DFT results

[SevenNet-0 (machine-learned potential)] cesium sodium palladium silicide CsNaPdSi2 in P-6m2, no. 187: heat of formation = 0.16 eV per atom
[GGA-PBEsol] cesium erbium telluride CsErTe2 in R-3m, no. 166: average volume per atom = 38.0 A^3/atom
[HSE06 hybrid DFT] hexagonal Gd2O3 in P-3m1, no. 164, ε_biax = +1.6% in the (11-20) plane: maximum spin magnetic moment on a single atom = 6.845 μ_B
[PET-OMAD-S (machine-learned potential)] Cd3SeTe2 in I4/mmm, no. 139 (remark: without LO-TO splitting): maximum zone-center phonon frequency (no LO-TO splitting) = 139 cm⁻¹
[rev-vdW-DF2] rhombohedral graphite (C), +2.4% uniaxial strain parallel to [1-100]: a-axis lattice constant = 2.508 Å, c = 9.988 Å, ρ_calc = 2.231 g/cm³, average distance from each atom to its closest neighbor = 1.430 Å, shortest center-to-vertex distance in the C coordination polyhedron = 1.430 Å, maximum first-shell bond length around carbon = 1.453 Å [experiment: unstrained C (graphite, rhombohedral (β), R-3m): a = 2.46, c = 10.1 Å (hexagonal axes); unstrained C (phase not stated): density 2250 kg/m³ (293 K, not diamond)]
[vdW-DF-C09] C5MoNbSi3 in P3m1, no. 156: N(E) within ~0.2 eV of EF = 0.368 states/eV per atom
[rMGGAC] barium manganese niobium oxide Ba2MnNbO6 in Fm-3m, no. 225, AFM stacking of FM (001) layers: N(E) within ~0.4 eV of EF = 0.092 states/eV per atom, maximum spin magnetic moment on a single atom = 3.751 μ_B
[HSE06 hybrid DFT] AsSe4Tl3Zn in P1, no. 1, ε_biax = -0.5% in the (001) plane: maximum first-shell bond length around thallium = 2.719 Å, strain perpendicular to the (001) plane = 0.317 %
[SCAN] PdNi2B in Cmcm, -0.5% biaxial strain in the (001) plane: N(E) within ~0.2 eV of EF = 0.594 states/eV per atom
[GLLB-SC] Ca2H2O3 in P-3m1, no. 164, +1.6% uniaxial strain parallel to [11-20] (remark: doubtful): hole effective mass (harmonic mean over directions) = 2.136 m_0
[GGA-PBEsol] B2GaIn2N5 in Cm, no. 8 (remark: doubtful): hole effective mass (harmonic mean over directions) = 1.126 m_0
[GGA-PBEsol] AlCNb2 MAX phase in P6_3/mmc, no. 194: elastic tensor component C33 = 306.9 GPa, elastic tensor component C44 = 147.7 GPa, polycrystalline Poisson's ratio ν (Hill average) = 0.228, longitudinal sound velocity vl (polycrystalline) = 7.276 km s⁻¹, aggregate shear-wave velocity VS = 4.319 km s⁻¹, Debye temperature ΘD from the average sound velocity = 586.5 K [experiment: Poisson's ratio 0.21 (polycrystal, ultrasonic speeds of sound), longitudinal speed of sound 7165 m/s (211 MAX phase), transverse speed of sound 4.306 km/s (polycrystal, ultrasonic speeds of sound), Debye temperature 540 K (polycrystal, calorimetric, low-temperature heat capacity)]
[PBEsol+DMFT] CrH3Li3O3 in R3, no. 146: largest local d moment surviving at long times in the paramagnet = 0.011 μ_B, instantaneous d-shell moment (maximum over sites) = 1.692 μ_B
[TM] intermetallic ZrTa2Fe3 in P4/mmm, no. 123, AFM stacking of FM (100) layers (remark: doubtful: it includes the strain energy of another functional's geometry): ΔE relative to the FM-initialized calculation = 1.62 meV per Fe atom
[PET-MAD-S 1.6 (machine-learned potential)] Al2CS in R-3m: elastic tensor component C44 = 81.17 GPa, polycrystalline Poisson's ratio ν (Hill average) = 0.175, longitudinal sound velocity vl (polycrystalline) = 9.353 km s⁻¹, aggregate shear-wave velocity VS = 5.872 km s⁻¹, Debye temperature ΘD from the average sound velocity = 842.3 K
[B3LYP] As4CdGa4Se in Cm, no. 8: computed minimum vertical band gap = 1.338 eV